{"compound": "ThRhP", "space_group": "I41md", "method": "r2SCAN", "enthalpy of formation [eV/atom]": -1.44}
{"compound": "orthorhombic BaCa2Sb2", "space_group": "Pnma", "method": "r2SCAN", "magnetic moment per atom [μ_B/atom]": 0.00}
{"compound": "tetragonal RhCu2Be2", "space_group": "I4/mmm", "method": "r2SCAN", "enthalpy of formation [eV/atom]": -0.34}
{"compound": "orthorhombic ZnGa2Br4", "space_group": "Fddd", "method": "r2SCAN+D4", "enthalpy of formation [eV/atom]": -0.69}
{"compound": "tetragonal Mg2Rh2Al (001)", "space_group": "I4/mmm", "method": "r2SCAN", "remark": "on (001), nearest to Mg", "energy barrier for dissociating gaseous H2 on the surface (r²SCAN) [eV]": 0.92, "ETS(H2 dissociation, r²SCAN) [eV]": 0.92}
{"compound": "tetragonal RbLu4In5 (001)", "space_group": "P4/mmm", "method": "PBE", "WF [eV]": 1.90}
{"compound": "monoclinic Li4Re4O7SF16", "space_group": "Pm", "method": "HSE06", "calculated Eg^SOC [eV]": 2.81}
{"compound": "orthorhombic La2Pr2O4Se3", "space_group": "Amm2", "method": "HSE06", "enthalpy of formation [eV/atom]": -2.94}
{"compound": "cubic CdIr2Se4", "space_group": "Fd-3m", "method": "r2SCAN", "enthalpy of formation [eV/atom]": -0.48}
{"compound": "orthorhombic DyNiGe2", "space_group": "Immm", "method": "r2SCAN", "remark": "4f moments left out", "magnetic moment per atom [μ_B/atom]": 0.00}
{"compound": "Si: silicon with 1 B and 2 P added, and 2 Si removed, in charge state +1, structure 8b920b", "method": "r2SCAN", "E_rel (start = 0) [eV]": -0.45}
{"compound": "tetragonal Hf2CuSb3", "space_group": "P-4m2", "method": "r2SCAN+rVV10", "calculated density [g cm⁻³]": 10.15, "formation energy with respect to competing phases [meV per atom]": 51, "atomisation energy per atom [eV/atom]": 4.73, "N(EF) [per eV per atom]": 0.50}
{"compound": "orthorhombic AgGaTeS", "space_group": "Pmm2", "method": "r2SCAN+rVV10", "atomic volume [A^3/atom]": 25.4}
{"compound": "orthorhombic Cs2SnI2Cl2", "space_group": "Fmm2", "method": "r2SCAN+rVV10", "enthalpy of formation [eV/atom]": -1.60}
{"compound": "1.05 µm, 1×10¹⁵ cm⁻³ doped Al3InP4 layer", "method": "VASP (mBJ)", "remark": "an upper limit", "tunneling current density at breakdown (log10) [A/cm²]": -20}
{"compound": "tetragonal BaRuGe", "space_group": "P4/nmm", "method": "PBE", "calculated density [g cm⁻³]": 6.15, "formation energy with respect to competing phases [meV per atom]": -14, "atomisation energy per atom [eV/atom]": 4.56, "N(EF) [per eV per atom]": 0.42}
{"compound": "tetragonal PaOSe", "space_group": "P4/nmm", "method": "r2SCAN", "magnetic moment per atom [μ_B/atom]": 0.32}
{"compound": "cubic BaSrPt", "space_group": "F-43m", "method": "r2SCAN+rVV10", "calculated density [g cm⁻³]": 6.66, "formation energy with respect to competing phases [meV per atom]": 31, "atomisation energy per atom [eV/atom]": 4.07, "N(EF) [per eV per atom]": 0.34}
{"compound": "beta-TaON", "space_group": "P21/c", "system": "(11-1) surface", "method": "band alignment in G0W0 (on r2SCAN's bands)", "ionization energy (G0W0) [eV]": 7.39, "E_vac − E_CBM (G0W0, most stable face) [eV]": 4.41}
{"compound": "AcPtSb", "space_group": "F-43m", "system": "(100) surface, another cut", "method": "r2SCAN", "surface formation energy [J/m²]": 0.74}
{"compound": "Heusler Co2TiSn", "space_group": "Fm-3m", "method": "r2SCAN", "atomic volume [A^3/atom]": 13.9, "measured": "volume = 13.91 Å³/atom (diffraction)"}
{"compound": "tetragonal BaSrF4", "space_group": "P4/nmm", "method": "r2SCAN", "r2SCAN-calculated ε_inf": 2.24}
{"compound": "GaSe co-doped with 10^16 cm⁻³ Cd and 10^16 cm⁻³ O and grown at 575 °C with an anion share of 1", "method": "VASP (PBEsol with hybrid band edges)", "log10 hole carrier concentration (cm-3)": 15.69, "acceptor ionization energy EA [eV]": 0.177, "log₁₀ of the charge carried by compensating defects in e per cm³": 14.95, "supersaturation Δμ [eV]": -0.127}
{"compound": "trigonal BaMnSbO6", "space_group": "P312", "method": "r2SCAN+U", "magnetic moment per atom [μ_B/atom]": 0.22}
{"compound": "hexagonal Nb5CuSn3", "space_group": "P63/mcm", "method": "a learned potential, on a structure that the potential relaxed and DFT didn't", "mean atomic volume of the structure optimised with a machine-learned potential and not with DFT [A^3/atom]": 18.01, "MLIP formation energy (MLIP-relaxed structure, no DFT relaxation) [eV/atom]": -0.233, "MLIP energy above competing phases (MLIP-relaxed structure, no DFT relaxation) [meV per atom]": 1}
{"compound": "Ba3TiO5", "space_group": "I4/mcm", "system": "element: O, temperature: 1200, vacancies: 2", "method": "PET-MAD, by classical dynamics", "remark": "an upper limit", "log10 O self-diffusivity (or upper limit) in MD simulations with a universal machine-learned force field at T = 1200 K and 2% O-site vacancy concentration [cm²/s]": -8.13, "base-10 logarithm of the oxygen ion conductivity (or its upper limit) at 1200 K with 2% vacancies on the oxygen sublattice from molecular dynamics using a universal machine-learning potential [S/cm]": -2.89}
{"compound": "monoclinic K3La2InO6", "space_group": "C2/m", "method": "r2SCAN", "magnetic moment per atom [μ_B/atom]": 0.00}
{"compound": "orthorhombic CaLu2O4", "space_group": "Pnma", "method": "r2SCAN+rVV10", "calculated energy band gap [eV]": 3.97}
{"compound": "S-bridged dimer configuration HO–Si(NH)–S–Si(O)–OH with +0.5% applied strain", "method": "PBE", "destabilisation due to strain and steric congestion [eV per dimer]": 1.43, "ionization potential [eV]": 5.08}
{"compound": "monoclinic Ce2N2Te (001)", "space_group": "C2/m", "system": "another termination", "method": "r2SCAN+rVV10", "remark": "may be polar", "surface formation energy [J/m²]": 0.94}
{"compound": "zinc-doped GaAs with a dopant concentration of 10^16.4 cm⁻³, annealed at 400 °C after growth at 600 °C, an anion share of 0.2 and a hydrogen partial pressure of 10^−1 bar", "method": "Our DFT code (r2SCAN)", "remark": "an upper limit", "log₁₀ of the charge carried by compensating defects in e per cm³": 12}
{"compound": "Ba2CeO4", "space_group": "Pbam", "method": "PBEsol", "calculated density [g cm⁻³]": 6.30}